Calculated properties

[LAK] cadmium chromium sulfide [I4₁/amd]: largest on-site spin moment = 3.064 μB [lab value: CdCr2S4 (normal cubic spinel, Fd-3m): ordered moment = 3 μB (single crystal, for Cr, 2 K, SQUID magnetometry)]
[PBE] tungsten titanium nitride WTiN₂ [P3̄m1]: volume per atom = 9.9 Å^3/atom
[PBE+D4] Cd3 Hg3 S1 Se2 Te3 [Cm], neutral Te-on-Hg antisite defect (Te_Hg) (site 2 of 2), 36-site supercell: largest on-site spin moment = 0.000 μB
[EAM (force field)] CuAl4 [I4/m]: volume per atom = 14.4 Å^3/atom
[PET-MAD-S 1.6 (machine-learned potential)] hafnium niobium carbide HfNbC₂ [P6̄m2] (remark: without LO-TO splitting): highest Γ-point phonon frequency = 680 1/cm
[PBE] (112̄0) As1 Br2 K1 Sn2 surface [P6̄m2], 4.2 Å slab (remark: doubtful: it includes the strain energy of another functional's geometry): surface energy per unit area = 0.15 J/m2
[r2SCAN] cobalt nickel silicide CoNi₂Si₆ [Immm]: N(E) within ~0.2 eV of EF = 0.132 states/eV per atom
[PBE] (112̄0) Al5 As3 P2 surface [R3m], 4.0 Å slab: calculated smallest valence-to-conduction band gap at the same k-point = 2.177 eV
[LAK] Cd1 Hg3 Pb2 Se2 Te4 [Cm] (remark: doubtful: it includes the strain energy of another functional's geometry): ΔH_mix relative to PbCd₂SeTe₂ (Cm) and PbHg₂SeTe₂ (Cm) = 3.879 meV/atom
[BLYP] (0 0 1) theta-alumina surface, 22.0 Å slab (remark: doubtful: it includes the strain energy of another functional's geometry): surface energy per unit area = 1.47 J/m2 [lab value: Al2O3 (phase not stated): mean surface energy = 0.905 J/m² (polycrystal)]
[r2SCAN+rVV10] Bi1 Ga1 Ge2 Te5 [P3m1], substitutional Br on the Te site (Br_Te) (site 4 of 5), 20% Br-doped: unit-cell edge length a = 4.116 angstrom, unit cell dimension c = 18.22 angstrom, average distance from the dopant site to its 6 nearest neighbors = 3.278 angstrom, volume change per atom = 2.179 %
[PET-OMAD-S (machine-learned potential)] indium gallium aluminum antimonide In₅Ga₃Al₂Sb₁₀ [Pm]: Voigt–Reuss–Hill shear modulus = 22.83 GPa, Hill Young's modulus EH = 58.41 GPa, maximum phonon frequency at Γ (simulation cell) = 307.7 1/cm, ΔH_mix relative to Ga₄AlSb₅ (Cm) and In₄AlSb₅ (Cm) = 7.272 meV/atom, Poisson's ratio (Hill) = 0.279, Vickers hardness predicted by an empirical model = 3.448 GPa
[vdW-DF-cx] Nb1 S2 Se2 W1 [P3m1], neutral Se-site vacancy (V_Se) (next to 3 W), 24-site supercell: N(E) within ~0.4 eV of EF = 0.451 states/eV per atom
[PBEsol] C2 Ge1 Si2 Sn1 [P3m1], neutral C-on-Ge antisite defect (C_Ge), 24-site supercell (remark: doubtful): N(E) within ~0.4 eV of EF = 0.135 states/eV per atom
[HSE06@PBE] gallium indium nitride Ga₃InN₄ [Cm], (0 1 0) surface, 5.0 Å slab: electron affinity = 4.42 eV
[r2SCAN+rVV10] ilmenite-type MnNiO₃ [R3̄], neutral interstitial O (Oᵢ), pure-element reservoirs, 40-atom supercell (remark: doubtful: it includes the strain energy of another functional's geometry): defect formation energy = 2.84 eV
[PBE] (101̄0) wurtzite gallium phosphide surface [P6₃mc], 13.3 Å slab (remark: doubtful: it includes the strain energy of another functional's geometry): surface energy per unit area = 0.63 J/m2 [lab value: GaP (F-43m): surface energy = 1.5 J/m² (single crystal, (110) face, indentation bend fracture)]
[r2SCAN] As2 Br1 Cl1 Ga4 [Pm]: volume per atom = 27.5 Å^3/atom
[PET-OMat-S+D3(BJ) (machine-learned potential)] Bi2 Br1 I5 [Cm], atomically thin sheet, 1 ML: cleavage energy = 0.18 J/m2
[PBEsol] Co2ZrSi2 [I4/mmm], Al substituting for Si, 1 in 10: unit-cell edge length a = 3.720 angstrom, unit cell dimension c = 9.599 angstrom, average distance from the dopant site to its 5 nearest neighbors = 2.301 angstrom, volume change per atom = 1.004 %
[r2SCAN] (112̄0) silver chromium disulfide surface [R3m], 7.1 Å slab (remark: doubtful: it includes the strain energy of another functional's geometry): surface energy per unit area = 0.74 J/m2
[PBE] Ca4Ag2PbBi [R-3m], Zn substituting for Ag, 1 in 8: substitution energy E_sub = 0.04 eV
[PET-OMAD-S+D3(BJ) (machine-learned potential)] Ga6Te3Se2S, sheet (remark: doubtful: the cell and its end members may not have kept one structure): mixing enthalpy ΔH_mix with respect to Ga₂TeSe and Ga₂TeS in the same 2D structure = -1.932 meV/atom
[vdW-DF2] C2 Hf3 N2 Zr3 [P1], neutral interstitial N (Nᵢ), pure-element reservoirs, 30-atom supercell (remark: doubtful: it includes the strain energy of another functional's geometry): defect formation energy = -3.54 eV